DFT results

We ran MACE-MPA-0 (machine-learned potential) on C-type Y2O3 and found that its mean atomic volume is 15.3 Å³/atom. As measured, it has a volume of 15.07 Å³/atom (298 K, diffraction).